* Co9Cu (Amm2), (010) surface plane, 6.3 Å film: EAM (force field) surface energy per unit area 2.3 J m⁻²
* MnZnOS (P3m1): LDA+U largest atomic spin magnetic moment 4.582 μ_B
* Hf2TiVO8 (C222): PBEsol density 6.521 g/cm3, ⟨dNN⟩ 1.954 angstrom, a-axis lattice constant 5.461 angstrom, unit-cell parameter b 9.965 angstrom, c lattice constant 5.464 angstrom, average distance d_avg from Ti to the 6 nearest atoms 1.975 angstrom
* Zr6CoInSb (P-62m): PBEsol atomic volume 21 Å^3/atom
* SnSi2N4 (P21/m): PBEsol+D3(BJ) (remark: doubtful: it includes the strain energy of another functional's geometry) formation enthalpy -0.8 eV atom⁻¹
* TiSnO4 (I-4m2), (100) surface, 3.8 Å film: HSE03 calculated lowest direct bandgap 4.598 eV
* YAu4In (F-43m): PBE (remark: doubtful: it includes the strain energy of another functional's geometry) formation enthalpy -0.4 eV atom⁻¹
* Li4TaBiNbVO12 (R3): r²SCAN (remark: doubtful: it includes the strain energy of another functional's geometry) formation enthalpy -2.4 eV atom⁻¹
* Cu2Ag2SO (Cmm2): PBE electron effective mass 0.61 m_e
* molybdenum mononitride (MoN) (I4/mmm): PBEsol D(E) averaged from about 0.2 eV below to about 0.2 eV above EF 0.498 states/eV per atom
* FePb2TaO6 (Fm-3m), Ca_{Fe}, 1 in 4: PBEsol total spin magnetic moment of the cell 14 μ_B, largest atomic spin magnetic moment 3.753 μ_B
* WMoC2 (P-3m1), (10-10) surface plane, 7.6 Å film: PBE ⟨dNN⟩ 2.143 angstrom, film thickness measured between the outermost atomic centers 6.254 angstrom, separation of the closest pair of atoms 2.100 angstrom
* In4Sb3As (P-43m): PBE atomic volume 35 Å^3/atom
* W2Se3Te (P2_1/m): LDA orientationally averaged effective hole mass (harmonic average) 0.843 m_e
* YSc4Al2N7 (Cm), neutral Y_{Sc} (site 2 of 4), 42-atom cell, from the pure elements: RPBE (remark: doubtful: it includes the strain energy of another functional's geometry) E_form 0.9 eV
* orthorhombic platinum silicide (Pnma), Ge_{Si}, 25% Ge: PW91 D(E) averaged from about 0.4 eV below to about 0.4 eV above EF 0.263 states/eV per atom
* vacancy-ordered double perovskite rubidium hexabromostannate, (111) surface plane, 18.4 Å film: r²SCAN ⟨dNN⟩ 2.865 angstrom, film thickness measured between the outermost atomic centers 15.46 angstrom, separation of the closest pair of atoms 2.612 angstrom
* HfTaSe4, Cl_{Se} (next to 1 Hf and 2 Ta) in a sheet, 4.17% Cl: PBE vertical height h between the lowest and highest atoms 3.446 angstrom, ⟨dNN⟩ (dopant site, 3-fold coordination) 2.739 angstrom, change in the in-plane area per atom 0.086 %
* gamma-gallium(II) selenide (R3m), 2D sheet, 4 layers: r2SCAN+D3(BJ) (remark: doubtful) valence band maximum below the vacuum level 5.5 eV; vs experiment: GaSe (P-6m2): ionisation energy 5.4 eV (ultraviolet photoemission in ultrahigh vacuum)
* TiIrO4 (P-42_1m): PBE D(E) averaged from about 0.4 eV below to about 0.4 eV above EF 0.369 states/eV per atom
* BiInSe3 (P2_1/m), 2D sheet, 1 layer: PBE+D3(BJ) cleavage energy 0.4 J m⁻²
* ReNCl4 (I4), W substituting for Re, 1 in 4: rev-vdW-DF2 total spin magnetic moment of the cell 1 μ_B, largest atomic spin magnetic moment 0.242 μ_B
* PbSn4SeTe4 (Fmm2), Bi_{Te} (site 2 of 4), 1 in 12: revPBE (remark: doubtful: it includes the strain energy of another functional's geometry) ΔE_sub 1.4 eV
* Heusler TiFe2Sn (Fm-3m), (110) surface, 8.4 Å film: r²SCAN (remark: doubtful) D(E) averaged from about 0.2 eV below to about 0.2 eV above EF 0.858 states/eV per atom
* Hf3ZrSe8 (P-3m1): PBE+D3(BJ) Hill shear modulus 27.19 GPa, Young's modulus (Voigt–Reuss–Hill average) 65.53 GPa, second-order elastic constant C11 119.8 GPa, second-order elastic constant C12 23.79 GPa, second-order elastic constant C13 9.15 GPa, second-order elastic constant C33 47.23 GPa
* In4GaSb5 (Cm), (010) surface plane, 4.6 Å film: PBE EA 3.8 eV
* C15 HfZn2 (Fd-3m), Zr substituting for Hf, 1 in 8: PET-OMat-S (machine-learned potential) ΔE_sub -0.2 eV
* stannous tungstate (SnWO4) (I4_1md): r²SCAN density 8.451 g/cm3, ⟨dNN⟩ 2.005 angstrom, a-axis lattice constant 6.656 angstrom, c lattice constant 6.502 angstrom, average distance d_avg from Sn to the 6 nearest atoms 2.125 angstrom, average distance d_avg from W to the 6 nearest atoms 2.003 angstrom
* Mg2YB6 (P2/m), Lu_{Y}, 1 in 4: PBEsol D(E) averaged from about 0.4 eV below to about 0.4 eV above EF 0.202 states/eV per atom
* alpha-quartz germanium oxide (P3_121), (0001) surface plane, 5.7 Å film: PBEsol valence band maximum below the vacuum level 8.1 eV
* fcc cobalt, (110) surface plane, 3.7 Å film: PBE calculated Eg 0.0 eV; vs experiment: bulk Co (A1, Fm-3m): band gap 0 eV (metallic, no gap)
* SnWS2TeSe (P3m1), neutral Te_{Se}, 24-atom cell: rev-vdW-DF2 D(E) averaged from about 0.4 eV below to about 0.4 eV above EF 0.311 states/eV per atom